Calculated properties

Formula  Space group  System  Theory  Remark  Result  observed
TaNO  I41md  -  HSE06  -  calculated E$_{g}$^dir 3.069 eV  TaNO (C2/m): smallest direct gap 2.59 eV (powder, optical)
NaBiTi$_{2}$O$_{6}$  #99  neutral sodium monovacancy, cell size N$_{atoms}$ = 40  DD-RSH-CAM  -  calculated E$_{LUMO}$ − E$_{HOMO}$ 0.000 eV  -
MgPt$_{2}$  #141  neutral platinum monovacancy (next to 6 Mg and 6 Pt), cell size N$_{atoms}$ = 24  PBEsol  -  DOS near E$_{F}$ (about ±0.4 eV) 0.529 states/eV per atom  -
RuAl2  Fddd  Mn substituting for Ru, 12.5% Mn  r2SCAN  -  total spin moment m$_{s}$ of the cell 0.926 μ_B; max. atomic spin moment m$_{s}$ 2.092 μ_B  -
CaCoF5  C2/c  -  HSE06  not the ground state  calculated widest gap in the density of states around E$_{F}$ 4.099 eV; calculated E$_{LUMO}$ − E$_{HOMO}$ 4.099 eV; max. atomic spin moment m$_{s}$ 3.288 μ_B  -
Ta$_{3}$AlC$_{2}$  #194  hafnium at the tantalum position (3-fold site), 4.17% Hf substitution  r2SCAN  -  DOS near E$_{F}$ (about ±0.4 eV) 0.223 states/eV per atom  -
Nb$_{2}$Co$_{3}$Cu(110) surface  #40  thickness t = 8.5 Å  HSE12s  -  calculated E$_{g}$ 0.0 eV  -
CsRbPdH$_{2}$  #63  -  PBEsol  doubtful  static dielectric constant ε$_{0}$ 11  -
GaNbO4  Pnc2  (010) surface, 9.3 Å film  r2SCAN  -  electron affinity 5.5 eV  -
UNI  #129  freestanding sheet, 2-layer  MS1  doubtful  work function 4.4 eV  -
ordered Ga$_{0.75}$Al$_{0.25}$P$_{0.625}$Sb$_{0.375}$  #160  -  r2SCAN+SOC  -  calculated E$_{LUMO}$ − E$_{HOMO}$ 0.000 eV  -
RuIrO$_{4}$  #109  -  vdW-DF3-opt2  -  calculated E$_{g}$ 0.0 eV  -
Cu$_{3}$Sn  #194  germanium at the tin position, 1-in-6 replacement  HSE06  -  substitution energy E$_{sub}$ 0.2 eV  -
LaZnSi  F222  -  HSE06  -  average volume per atom 22 A^3/atom  -
NbCo$_{2}$Te$_{3}$  #11  neutral cobalt monovacancy (9-fold site), cell size N$_{atoms}$ = 24  r2SCAN  -  DOS near E$_{F}$ (about ±0.4 eV) 0.513 states/eV per atom; electron spin polarization in an energy window around E$_{F}$ -38.81 %; total spin moment m$_{s}$ of the cell 8.378 μ_B; max. atomic spin moment m$_{s}$ 1.677 μ_B  -
CaTlBr$_{3}$  -  sodium at the calcium position in a sheet, 1-in-6 replacement  r2SCAN  -  calculated widest gap in the density of states around E$_{F}$ 3.447 eV; calculated E$_{LUMO}$ − E$_{HOMO}$ 0.448 eV  -